DFT results

| Crystal | Symmetry | Case | Theory | Remark | Result | experimental value |
|---|---|---|---|---|---|---|
| tetragonal Co3 Cu3 Fe1 Nb1 | #115 | zinc substitutional on cobalt (Zn<sub>Co</sub>) (next to 4 Co, 4 Cu and 4 Nb), x_Zn = 8.33% | DFT-PBEsol | - | electronic DOS in a window of about ±0.4 eV centered on the Fermi energy 0.805 states/eV per atom; electron spin polarization in an energy window around E<sub>F</sub> -38.66 %; net spin magnetic moment per cell 16.55 μ_B; largest atomic spin magnetic moment 2.755 μ_B | - |
| pyrite CuS<sub>2</sub> | - | - | DFT-PBEsol | - | electronic DOS in a window of about ±0.4 eV centered on the Fermi energy 0.471 states/eV per atom | - |
| cubic ordered Nb<sub>3</sub>Al<sub>0.5</sub>Ga<sub>0.5</sub> | #200 | - | DFT-PBEsol | - | electronic DOS in a window of about ±0.4 eV centered on the Fermi energy 1.242 states/eV per atom | - |
| rhombohedral H4 Sc1 Ti1 | #166 | neutral titanium vacancy (V<sub>Ti</sub>), supercell of 24 atoms | DFT-PBEsol | - | electronic DOS in a window of about ±0.4 eV centered on the Fermi energy 0.259 states/eV per atom | - |
| tetragonal ordered Ta<sub>2.5</sub>Nb<sub>0.5</sub>Sb | #115 | - | WC | - | electronic DOS in a window of about ±0.4 eV centered on the Fermi energy 0.486 states/eV per atom | - |
| Mn3Cu2AuSn2 | Pm | - | DFT (r2SCAN) | - | electronic DOS in a window of about ±0.4 eV centered on the Fermi energy 0.541 states/eV per atom; electron spin polarization in an energy window around E<sub>F</sub> -40.40 %; largest atomic spin magnetic moment 3.745 μ_B | - |
| cubic Ag2 Ga1 Li1 | #225 | silicon substitutional on gallium (Si<sub>Ga</sub>), sublattice concentration 1/8 | DFT-PBEsol | - | electronic DOS in a window of about ±0.4 eV centered on the Fermi energy 0.265 states/eV per atom | - |
| B31 NiSi | - | arsenic substitutional on silicon (As<sub>Si</sub>), x_As = 6.25% | DFT-PBEsol | - | electronic DOS in a window of about ±0.4 eV centered on the Fermi energy 0.290 states/eV per atom | - |
| δ-HfN | - | - | DFT (LDA) | - | electronic DOS in a window of about ±0.4 eV centered on the Fermi energy 0.300 states/eV per atom; Hill-averaged shear modulus G<sub>H</sub> 180.5 GPa; Young's modulus E in the Hill approximation 453.1 GPa; c<sub>11</sub> 711.6 GPa; c<sub>12</sub> 107.2 GPa; c<sub>44</sub> 126.1 GPa | shear modulus 202 GPa (cubic), Young's modulus 411 GPa (rock salt), C11 679 GPa (rock salt), C12 119 GPa (295 K, neutron scattering), C44 150 GPa (295 K, neutron scattering) |
| orthorhombic ordered TiW<sub>0.5</sub>Mo<sub>0.5</sub>Si<sub>2</sub> | #25 | +1.5% biaxial strain in the (001) plane, indexed on the ordered cell | DFT-PBE | - | electronic DOS in a window of about ±0.4 eV centered on the Fermi energy 0.449 states/eV per atom | - |
| NiAs-type ScTe | P63/mmc | Ti substituting for Sc, under +1% of biaxial strain in the (0001) plane, 1 in 18 | DFT-PBEsol | - | electronic DOS in a window of about ±0.4 eV centered on the Fermi energy 0.761 states/eV per atom; electron spin polarization in an energy window around E<sub>F</sub> 2.96 %; net spin magnetic moment per cell 1.351 μ_B; largest atomic spin magnetic moment 1.040 μ_B | - |
| YAl2Ge2 | P-3m1 | - | DFT-PBEsol | - | electronic DOS in a window of about ±0.4 eV centered on the Fermi energy 0.312 states/eV per atom | - |
| hexagonal Mo1 N1 | #194 | tungsten substitutional on molybdenum (W<sub>Mo</sub>) (site 1 of 2), sublattice concentration 1/16 | r2SCAN+SOC | - | electronic DOS in a window of about ±0.4 eV centered on the Fermi energy 0.363 states/eV per atom | - |
| tetragonal Ge2 Mg1 Y2 | #127 | lanthanum substitutional on yttrium (La<sub>Y</sub>), sublattice concentration 1/12 | DFT-PBE | - | electronic DOS in a window of about ±0.4 eV centered on the Fermi energy 0.330 states/eV per atom | - |
| Co2NiSi6 | C2/m | - | DFT-PBEsol | - | electronic DOS in a window of about ±0.4 eV centered on the Fermi energy 0.250 states/eV per atom | - |
| hexagonal C6 Nb5 Ta1 | #174 | neutral niobium vacancy (V<sub>Nb</sub>) (site 4 of 4), supercell of 36 atoms | DFT-PBEsol | - | electronic DOS in a window of about ±0.4 eV centered on the Fermi energy 0.345 states/eV per atom | - |
| fcc Mg | - | - | DFT-PBEsol | - | electronic DOS in a window of about ±0.4 eV centered on the Fermi energy 0.460 states/eV per atom | - |
| NaTl-type LiAl | - | indium substitutional on lithium (In<sub>Li</sub>), sublattice concentration 1/16 | DFT-PBE | - | electronic DOS in a window of about ±0.4 eV centered on the Fermi energy 0.220 states/eV per atom | - |
| trigonal C1 Hf1 N2 Zr2 | #156 | - | AM05 | - | electronic DOS in a window of about ±0.4 eV centered on the Fermi energy 0.297 states/eV per atom | - |
| monoclinic ordered PtS<sub>0.5</sub>SeTe<sub>0.5</sub> | #6 | - | optB88-vdW | doubtful: it relaxed to a cell whose proportions differ from the given one's by over 8% | electronic DOS in a window of about ±0.4 eV centered on the Fermi energy 0.258 states/eV per atom; Hill-averaged shear modulus G<sub>H</sub> 29.92 GPa; Young's modulus E in the Hill approximation 74.85 GPa | - |
| orthorhombic Ir2 O8 Ru1 W1 | #65 | neutral iridium vacancy (V<sub>Ir</sub>), supercell of 24 atoms | DFT-PBE | - | electronic DOS in a window of about ±0.4 eV centered on the Fermi energy 0.387 states/eV per atom | - |
| orthorhombic Al1 Si1 Y1 | #63 | neutral silicon vacancy (V<sub>Si</sub>), supercell of 36 atoms | DFT-PBE | - | electronic DOS in a window of about ±0.4 eV centered on the Fermi energy 0.338 states/eV per atom | - |
| tetragonal Ac1 La1 | #123 | - | DFT-PBEsol | - | electronic DOS in a window of about ±0.4 eV centered on the Fermi energy 1.645 states/eV per atom | - |
| rhombohedral ordered Sn<sub>0.5</sub>Ge<sub>0.5</sub>Sb | #160 | selenium substitutional on antimony (Se<sub>Sb</sub>) (next to 1 Ge and 3 Sn), x_Se = 12.5% | DFT-PBEsol | - | electronic DOS in a window of about ±0.4 eV centered on the Fermi energy 0.344 states/eV per atom | - |